Q: What does TPSS give for LaYTi2O6 (P4/mmm)?
A: The DOS near E_F (about ±0.2 eV) is 0.406 states/eV per atom.

Task: estimate the DFT (PBEsol) result for calcite-type GaBO3 (R-3c) (-0.5% [1-100] uniaxial strain).
Answer: m_e* 0.58 m_e

Q: What does WC give for TaWGe2Si2 (Cm) (remark: doubtful: it includes the strain energy of another functional's geometry)?
A: The formation energy is -0.28 eV per atom.

In the lab, MoO3 (orthorhombic alpha-MoO3, Pnma) shows a smallest direct gap of 3.2 eV (nanostructure, diffuse reflectance spectroscopy).
Q: What does r2SCAN+rVV10 give for MoO3-II (P21/m) (+0.8% uniaxial strain along [010])?
A: The theoretical minimum vertical band gap is 3.152 eV.

Q: What does MACE-MPA-0 (machine-learned potential) give for CuAu-ordered Ga2PAs ((001) plane strained biaxially by -1.6%)?
A: The ΔE vs. the undeformed cell is 4.242 meV per atom and the mean in-plane normal stress in the tension-positive convention is -1.909 GPa.

Q: What does DFT (PBE) give for a 2D sheet of PtPdSe2S2 (remark: doubtful)?
A: The conduction band minimum below the vacuum level is 4.40 eV.

Task: estimate the RPBE result for BaPbTi2O6 (P4/mmm).
Answer: theoretical band gap E_g 1.88 eV

Task: estimate the PET-OMAD-S+D3(BJ) (machine-learned potential) result for ZrTiN2O (Cc) ((001) plane strained biaxially by -2%).
Answer: ΔE vs. the undeformed cell 12.91 meV per atom and mean in-plane normal stress in the tension-positive convention -9.470 GPa